Computed values

r²SCAN+rVV10 run on trigonal CaTe₃ in P3̄m1, trigonal finished: ρ = 5.47 g/cc, energy of cohesion = 3.29 eV atom⁻¹
DFT (r2SCAN) run on Zr4CN3 in P4/mmm finished: net spin moment = 0.00 μB per atom
r²SCAN+rVV10 run on trigonal YNaF₄ in P3, trigonal (remark: without LO-TO splitting) finished: highest Γ-point phonon frequency = 456 cm-1
DFT (r2SCAN) run on cubic ScTl₂NaF₆ in Fm3̄m, cubic finished: ρ = 6.22 g/cc, energy above the lowest-energy combination of other phases = -37 meV per atom, energy of cohesion = 4.57 eV atom⁻¹
r²SCAN, from the optical spectrum run on tetragonal Al₈Ca₃Li in P4̄m2, tetragonal finished: Drude plasma frequency = 5.73 eV
r²SCAN+rVV10, averaged at 300 K run on tetragonal SrTl₄Se₃ in I4/mcm, tetragonal finished: mean hole effective mass m_h* = 0.21 mₑ
DFT (r2SCAN) run on tetragonal BiPb₂Ba₆ in I4mm, tetragonal finished: mean atomic volume = 48.0 Å³/atom
DFT (r2SCAN) run on monoclinic Ta₁₅HfO₃₅ in Pm, monoclinic finished: formation energy per atom = -2.97 eV atom⁻¹
hybrid DFT (HSE06) run on orthorhombic PdSe₂ finished: calculated band gap = 0.56 eV [experimental value: band gap = 0.4 eV (powder, resistivity)]
r²SCAN, from the optical spectrum run on orthorhombic Pt₂BaB₂ in Cmcm, orthorhombic finished: Drude plasma frequency = 2.20 eV
r²SCAN+rVV10 run on monoclinic Mo₂RbSbO₈ in P2/c, monoclinic finished: formation energy per atom = -2.03 eV atom⁻¹
r²SCAN with the coupling to phonons run on tetragonal Nb₄Hg₂O₅ in P4/mmm, tetragonal finished: electronic specific heat coefficient γ calculated with r2SCAN = 15.98 mJ/(mol K²)
DFT (r2SCAN) run on trigonal Ga₂Mo₂C in P3̄m1, trigonal finished: ρ = 8.02 g/cc, energy of cohesion = 4.90 eV atom⁻¹, electronic DOS g(E_F) = 0.741 per eV per atom
r²SCAN+rVV10, calibrated run on rhombohedral WOsSn₃O₄ in R3m, rhombohedral finished: ¹¹⁹Sn isomer shift = 2.61 mm/s
HSE06+D3 run on orthorhombic ZnNa₂S₂ in Ibam, orthorhombic finished: formation energy per atom = -1.16 eV atom⁻¹
isotropic Eliashberg theory in r²SCAN run on Zr2CN in R-3m finished: isotropic Eliashberg T_c = 2.6 K